Simulation summary

HSE06 hybrid DFT run on FeIrSb5Te (C2/m, No. 12) finished: calculated minimum direct band gap = 0.63 eV, calculated SOC-corrected band gap = 0.48 eV
HSE06 hybrid DFT run on lead(II) tellurate (PbTeO4) (P2_1/c, No. 14) finished: calculated minimum direct band gap = 3.20 eV
r2SCAN meta-GGA run on AlSi2C4P (I-42m, No. 121) finished: calculated minimum direct band gap = 1.71 eV
HSE06 hybrid DFT run on BeAsP (Pna2_1, No. 33) finished: calculated minimum direct band gap = 2.35 eV, mass density = 3.56 g/cm^3, ΔE vs. competing phases = 28 meV/atom
r2SCAN+rVV10 run on Bi3TaO7 (C222_1, No. 20) finished: calculated minimum direct band gap = 2.82 eV
PBE0 run on calcium metatantalate (CaTa2O6) (P-3, No. 147) finished: calculated minimum direct band gap = 6.71 eV, calculated SOC-corrected band gap = 6.68 eV, mass density = 6.86 g/cm^3, ΔE vs. competing phases = 31 meV/atom; vs observed: CaTa2O6 (phase not stated): band gap 4.0 eV
HSE06+D3 run on indium(II) sulfide (InS) (P-3m1, No. 164) finished: calculated minimum direct band gap = 1.48 eV, mass density = 4.83 g/cm^3; vs observed: InS (Pnnm): smallest direct gap 2.44 eV (single crystal, 300 K, optical measurements); InS (orthorhombic, Pnnm): density 5.2 g/cm³ (298 K)
HSE06 hybrid DFT run on CsPrMgCd2S5 (P3m1, No. 156) (remark: 4f levels left out) finished: calculated minimum direct band gap = 3.01 eV, calculated SOC-corrected band gap = 2.97 eV
HSE06 hybrid DFT run on Rb2ZnI4 (P21/m) finished: calculated minimum direct band gap = 4.06 eV, calculated SOC-corrected band gap = 3.85 eV
HSE06 hybrid DFT run on KGeH3 (Pnma) finished: calculated minimum direct band gap = 3.74 eV
r2SCANh run on SrMg3SnN4 (P4_2/m, No. 84) finished: calculated minimum direct band gap = 2.64 eV, mass density = 4.42 g/cm^3, ΔE vs. competing phases = -27 meV/atom
HSE06 hybrid DFT run on W3MoTe2Se6 (R3m) finished: calculated minimum direct band gap = 1.74 eV
HSE06 hybrid DFT run on ThZrGe2NbN7 (Cmm2) finished: calculated minimum direct band gap = 3.27 eV, calculated SOC-corrected band gap = 3.13 eV, mass density = 6.66 g/cm^3, ΔE vs. competing phases = 176 meV/atom
HSE06 hybrid DFT run on Sm2O2(O2) (C2/m, No. 12) (remark: 4f levels left out) finished: calculated minimum direct band gap = 5.63 eV
HSE06+D3 run on Cd2SnSiAs4 (I-4, No. 82) finished: calculated minimum direct band gap = 1.11 eV, calculated SOC-corrected band gap = 1.03 eV, mass density = 5.57 g/cm^3, ΔE vs. competing phases = 3 meV/atom
HSE06 hybrid DFT run on thortveitite-type scandium pyrosilicate finished: calculated minimum direct band gap = 6.62 eV
HSE06 hybrid DFT run on Ga4SnTe9 (P4, No. 75) finished: calculated minimum direct band gap = 1.41 eV
HSE06 hybrid DFT run on AgHgInSe3 (C222_1, No. 20) finished: calculated minimum direct band gap = 1.32 eV
HSE06 hybrid DFT run on Sr2TeF2 (I4/mmm, No. 139) finished: calculated minimum direct band gap = 3.47 eV
r2SCAN+rVV10 run on Be2(NH3)B4N4F4 (P3, No. 143) finished: calculated minimum direct band gap = 5.36 eV
HSE06 hybrid DFT run on LiIn4P3Te2 (I-4m2, No. 119) finished: calculated minimum direct band gap = 1.47 eV
r2SCAN+rVV10 run on BaGe2Te5 (Fd-3m, No. 227) finished: calculated minimum direct band gap = 0.71 eV
HSE06 hybrid DFT run on LiGaSb2 (Pca2_1, No. 29) finished: calculated minimum direct band gap = 0.14 eV
HSE06 hybrid DFT run on Cu2MgGeTe4 (I-42m, No. 121) finished: calculated minimum direct band gap = 0.92 eV